Computed values

## YAuPd4 [F-43m]
PBEsol+U results
remark: doubtful
N(E) within ~0.2 eV of EF: 0.610 states/eV per atom

## rhombohedral indium gallium aluminum nitride InGa3Al2N6 [R3], -2% biaxial strain in the (11-20) plane
r²SCAN results
hole effective mass mh* harmonically averaged over directions: 0.618 m₀
ΔE vs. the undeformed cell: 11.50 meV/atom
average of the two in-plane principal stresses (tension taken as positive): -7.789 GPa

## trigonal cadmium mercury zinc selenide CdHgZn4Se6 [P3m1]
r²SCAN results
V/N: 24.9 Å³ per atom

## triclinic C16H11ClO [P1], -1% biaxial strain in the (001) plane
r2SCAN+D3(BJ)-ATM results
V/N: 9.9 Å³ per atom
expt.: unstrained C16H11ClO (P1): volume = 10.22 Å³/atom (100 K, diffraction)

## tetragonal scandium silver silicide ScAgSi2 [P4/nmm]
r²SCAN results
density: 5.128 g cm⁻³
average nearest-neighbor distance: 2.724 Å
a: 3.866 Å
lattice constant c: 9.057 Å
mean distance d_avg of the 8 nearest atoms from the Sc site: 2.820 Å

## triclinic C24H56BiI9N4 [P-1], +1.5% uniaxial strain along [010]
HISS results
calculated smallest direct gap: 3.170 eV
hole effective mass mh* harmonically averaged over directions: 2.908 m₀
expt.: unstrained C24H56BiI9N4 (P-1): optical gap = 1.58 eV (absorption onset)

## tetragonal cadmium lead selenide CdPb3Se4 [I-42m]
WC results
remark: doubtful: it includes the strain energy of another functional's geometry
formation energy from the elements: -0.31 eV/atom

## Ge2Bi2Te5, 2D form
HSE06 results
me*: 0.10 m₀

## rhombohedral CdMg2Ge4O7 [R3m]
r²SCAN results
density: 4.287 g cm⁻³
average nearest-neighbor distance: 1.989 Å
a: 3.192 Å
lattice constant c: 74.20 Å
mean distance d_avg of the 4 nearest atoms from the Ge site: 2.239 Å

## Ba3Sb2P4 [C2/c]
PBEsol results
formation energy from the elements: -0.65 eV/atom

## rhombohedral Sr2TeCl2 [R-3m]
vdW-DF-cx results
compression modulus: 28 GPa

## ZrAl3-type InPd3 [I4/mmm], -1% biaxial strain in the (001) plane
r²SCAN results
remark: doubtful: the average over energy may be far from the value at the Fermi level itself, and can even change the other way
N(E) within ~0.2 eV of EF: 0.364 states/eV per atom